First-principles data

With r2SCAN, we obtain for the (010) surface of marcasite-type RuAs2 [Pnnm] (6.2 Å film) a calculated direct gap Eg,dir of 0.349 eV.
Calculations on W3S4Se2 [Cm] with PBE+D3(BJ) yield a directionally averaged hole effective mass (harmonic mean) of 0.685 mₑ.
With PBE+D3(BJ), we obtain for the Cl_S defect (site 1 of 4) in InGa3S4 [P3m1] (2.78% Cl doping) a unit-cell parameter a of 3.669 Å, a c of 15.53 Å, a mean dopant-site bond length (CN = 3) of 2.546 Å and a ΔV/V (per-atom volumes) of 0.359 %.
With r2SCAN, we obtain for RuNiAl2 [Fm-3m] a DOS within ~0.4 eV of EF of 0.337 states/eV per atom.
Calculations on HgMg2ZnS2Se2 [Amm2] with r²SCANh yield a calculated electronic band gap of 2.34 eV.
With LDA, we obtain for a sheet of NiO8ICl [R3] (1 layer) a net spin moment of 0.18 μB/atom.
With LDA, we obtain for the (010) surface of Rb2CaHfSe4 [C2/m] (thickness t = 4.0 Å) an ionisation energy of 5.11 eV.
With PBE, we obtain for the O_N defect (site 2 of 5) in GaAl4N5 [R3m] (5% O doping) a unit-cell parameter a of 3.136 Å, a c of 38.40 Å, a mean dopant-site bond length (CN = 4) of 1.980 Å and a ΔV/V (per-atom volumes) of 0.225 %.
Calculations on a slab cut parallel to the (11-20) plane of LiGaTe2 (thickness t ≈ 11 Å (ordered-cell indices), Se substitution at the outermost Te sites) with PBE yield an ionisation energy of 5.22 eV.
With MACE-MPA-0 (machine-learned potential), we obtain for the Te_Cl defect (8-fold site) in Cs6OCl4 [R-3c] (site fraction 1/16) a substitutional energy of 1.97 eV.
Calculations on BeCdHgSe3 [P3m1] with r2SCAN yield a unit-cell parameter a of 4.087 Å and a c of 10.34 Å.
Calculations on Rh2Sn [Pnma] with PBEsol yield a DOS within ~0.4 eV of EF of 0.724 states/eV per atom.
With CHGNet 0.3.0 (machine-learned potential), we obtain for the (11-20) surface of Zn3S2Se [R3m] (5.8 Å film) an E_surf of 0.32 J m-2.
With r2SCAN, we obtain for the neutral Sb_Sc defect in half-Heusler ScNiSb (supercell size: 48 atoms) a mean outward NN displacement Δr around the defect of -0.009 Å and a maximum change in position of a host atom of 0.069 Å.
Calculations on the (010) surface of VMo2GeSi5 [Cm] (thickness t = 9.0 Å) with PBEsol yield an E_surf of 2.27 J m-2.
Calculations on the (110) surface of RuTi [Pm-3m] (12.8 Å film) with PBEsol (remark: doubtful: it includes the strain energy of another functional's geometry) yield an E_surf of 2.84 J m-2.
Calculations on Zn5Se2Te3 [R3m] with Stillinger-Weber (force field) yield a c44 of 22.99 GPa.
Calculations on corundum-type In2O3 [R-3c] with HSEsol yield a calculated electronic band gap of 2.34 eV. Experiment gives In2O3 (R-3c) an optical gap of 3.08 eV (rhombohedral (corundum-type), from the matched diffraction card and hexagonal indexing, powder, UV-visible absorption).
Calculations on rock-salt AgBr with HSE06 yield a calculated electronic band gap of 2.04 eV. Experimentally, it has a band gap of 2.5 eV (powder, UV-vis diffuse reflectance).
Calculations on the neutral Va_Ti defect (3-fold site) in Ti8C5 [R-3m] (C-rich case, periodic cell with 26 atoms) with r2SCAN (remark: doubtful: it includes the strain energy of another functional's geometry) yield a defect formation enthalpy ΔHf of 3.16 eV.
With PBEsol, we obtain for a slab cut parallel to the (110) plane of Ga2Cu (around 10 angstroms thick, outermost gallium swapped out for cobalt) an electron work function of 4.63 eV.
Calculations on the neutral Va_P defect in SrCuP [P6_3/mmc] (supercell size: 24 atoms) with PBEsol yield a DOS within ~0.4 eV of EF of 0.265 states/eV per atom.
With PBEsol, we obtain for Li8Na4Hg3Pb [Pm-3m] a V/N of 20.2 Å3/atom.
With PBEsol, we obtain for Hf6ZrN7 [C2/m] a DOS within ~0.4 eV of EF of 0.309 states/eV per atom.
Calculations on AgCuS [Cmcm] with LDA (remark: doubtful: the gap is so narrow that the bands may be crossed or inverted) yield a calculated direct gap Eg,dir of 0.295 eV. As measured, AgCuS (room-temperature orthorhombic (beta), Cmc21) has a band gap of 0.9 eV (optical diffuse reflectance).
Calculations on the (100) surface of GaScO3 [C2/m] (thickness t = 12.7 Å) with LDA (remark: doubtful: it includes the strain energy of another functional's geometry) yield an E_surf of 0.75 J m-2.
With PBE, we obtain for CdZnSSe [P3m1] a unit-cell parameter a of 4.108 Å and a c of 13.60 Å.
Calculations on Sc3Y2AlN6 [C2] with PET-OMat-S+D3(BJ) (machine-learned potential) yield a formation enthalpy of -1.82 eV per atom.
With HSE06@PBE, we obtain for β-NaS a calculated direct gap Eg,dir of 2.305 eV.
Calculations on the (100) surface of BaSrBi [I4/mmm] (5.1 Å film) with PBEsol yield an E_surf of 0.35 J m-2.
Calculations on the (010) surface of Be3ZnO4 [Amm2] (10.2 Å film) with PBE yield an E_surf of 3.24 J m-2.
Calculations on a slab cut parallel to the (100) plane of Ni2Ag3 (around 8 angstroms thick, outermost silver swapped out for copper) with PBE (remark: doubtful) yield a DOS within ~0.2 eV of EF of 0.904 states/eV per atom and a spin polarization near the Fermi level of -40.47 %.